First-principles data

K2S3 (Cmc2_1, No. 36) by PBE → formation energy -0.81 eV atom⁻¹; vs experiment: formation enthalpy -467.3 kJ/mol (powder, 298.15 K, National Bureau of Standards selected value from evaluated thermochemical measurements)
In4Se3S, Cd substituting for In (site 4 of 4) in a sheet, 12.5% Cd by PBEsol (remark: doubtful: the moment doesn't fit the electron count, so bands are partly filled on this k-mesh) → net spin magnetic moment per cell 0.876 μB, maximum atom-resolved spin moment 0.064 μB
Sc2InN3 (Immm, No. 71) by PBE → formation energy -1.11 eV atom⁻¹
Na2CdPb (F-43m, No. 216), neutral Cd vacancy, 32-atom cell, chemical potentials of the pure elements by PBEsol → energy of formation 0.60 eV
Ge3Si (P3m1), Al substituting for Ge (site 5 of 9), 1 in 27 by RPBE → calculated gap between the highest occupied and lowest unoccupied levels 0.000 eV
SrAg2Si2(100) (I4/mmm, No. 139), film thickness 4.4 Å by vdW-DF-C09 → calculated band gap 0.00 eV
GaBAsSb(11-20) (R3m, No. 160), film thickness 3.8 Å by LDA → nearest-neighbor distance averaged over all atoms 2.136 Å, height difference between the highest and lowest nuclei in the film 2.570 Å, min. internuclear distance 1.995 Å
NiAg3 (P4/mmm), (110) surface, 8.0 Å film by LDA (remark: doubtful: it includes the strain energy of another functional's geometry) → surface energy γ 1.51 J/m^2
m-ZrO2(001), film thickness 8.0 Å by PBE → surface energy γ 1.13 J/m^2; vs experiment: ZrO2 (monoclinic, P21/c): mean surface energy 3.4 J/m² (surface enthalpy, anhydrous surface, averaged over facets, calorimetry on nanoparticles)
MgZnO2 (Cm), neutral Li interstitial, 36-atom cell, from the pure elements by PBEsol (remark: doubtful: it includes the strain energy of another functional's geometry) → energy of formation 0.33 eV
ordered PtS0.5Se1.5 (P2/m, No. 10), 2D slab, 2-layer by rev-vdW-DF2 → cleavage energy 0.42 J/m^2
InSbSe3 (R3m, No. 160) by PET-MAD-S 1.6+D3(BJ) (machine-learned potential) → frequency of the lowest Γ-point optical mode (negative values denote imaginary frequencies) 44.29 cm-1
ordered InSb0.75As0.25 (P-43m, No. 215), neutral Sb vacancy, 32-atom cell, chemical potentials of the pure elements by revPBE+D3(BJ) (remark: doubtful: it includes the strain energy of another functional's geometry) → energy of formation 2.35 eV
YSc2AlGa2N6 (Pmm2) by PBE (remark: doubtful: the cell and its end members may not have kept one structure) → alloy formation enthalpy from the Pmm2 parent compounds YSc3Ga2N6 and YAl3Ga2N6 18.71 meV atom⁻¹
rammelsbergite (NiAs2) by WC → mean density of states in a window of roughly ±0.2 eV centred on EF 0.392 states/eV per atom
TaTiSi2 (Cmmm) by PBE → mean density of states in a window of roughly ±0.4 eV centred on EF 0.543 states/eV per atom
SrGa2H2(11-20) (P-3m1, No. 164), film thickness 4.4 Å by WC (remark: doubtful: it includes the strain energy of another functional's geometry) → surface energy γ 0.90 J/m^2
Mg2SnS3 (P-3m1, No. 164), S-site Br (next to 3 Mg and 3 Sn), 1-in-27 replacement by PBE0 (remark: doubtful) → calculated largest eigenvalue gap in the neighborhood of the Fermi level 0.942 eV, net spin magnetic moment per cell 1 μB
Sr3GaN3 (P63/m), (0001) surface, 10.7 Å film by PBEsol → ionization potential (IP) 3.51 eV
CaAsP2 (C2/m, No. 12) by PET-OMAD-S (machine-learned potential) → VRH shear modulus G 30.00 GPa, E_Hill 75.11 GPa, maximum zone-centre phonon frequency ω_max of the modelled cell 428.8 cm-1, alloy formation enthalpy from the C2/m parent compounds CaAs3 and CaP3 33.07 meV atom⁻¹, νH 0.252, longitudinal sound speed in the polycrystalline material 4.996 km s⁻¹
NbVN2 (P-6, No. 174), neutral vanadium vacancy (site 3 of 3), 36-atom cell, chemical potentials of the pure elements by SevenNet-0 (machine-learned potential) → energy of formation 3.05 eV
KNa2TaNb2O9 (Pm, No. 6) by r²SCAN → D_calc 5.252 g/cm^3, nearest-neighbor distance averaged over all atoms 2.044 Å, lattice parameter along the a axis 5.662 Å, cell length b 3.942 Å, c lattice constant 8.867 Å, lattice parameter β (conventional cell) 107.8 deg
TiNb(100) (Cmmm, No. 65), film thickness 9.8 Å by revPBE+SOC → mean density of states in a window of roughly ±0.2 eV centred on EF 1.478 states/eV per atom
Na2TaAsO6 (R-3) by HSE06 → calculated band gap 3.98 eV
monoclinic CoGe(100) (C2/m, No. 12), film thickness 11.6 Å by PBE → nearest-neighbor distance averaged over all atoms 2.373 Å, height difference between the highest and lowest nuclei in the film 10.21 Å, min. internuclear distance 2.307 Å
VSSe (P6_3mc, No. 186) by LDA → atomic volume 17.4 Å3/atom
InAl2Ga3N6 (Pm, No. 6) by LDA (remark: doubtful: it includes the strain energy of another functional's geometry) → alloy formation enthalpy from the Pm parent compounds InGa5N6 and InAl5N6 -3.899 meV atom⁻¹
AgAl (P-6m2), (11-20) surface, 7.3 Å film by PET-MAD-S 1.6 (machine-learned potential) → surface energy γ 1.03 J/m^2
half-Heusler HfNiSn(110) (F-43m, No. 216), film thickness 8.6 Å by PW91 → work function Φ 3.92 eV
ordered Sc0.5Ga0.5N (P2/m, No. 10) by PET-MAD-S 1.6 (machine-learned potential) → atomic volume 10.4 Å3/atom
hexagonal diamond Si (P63/mmc), (0001) surface, 9.5 Å film, hydrogen-capped by HSE06 → calculated band gap 1.53 eV; vs experiment: bulk Si (4-layer polytype, P63/mmc): band gap 1.2 eV (optical transmission)
MnIn2TiO6 (P-6m2), Sn substituting for In, 1 in 6 by LDA → mean density of states in a window of roughly ±0.4 eV centred on EF 0.229 states/eV per atom, spin polarization near the Fermi level -16.71 %, net spin magnetic moment per cell 10.7 μB, maximum atom-resolved spin moment 3.188 μB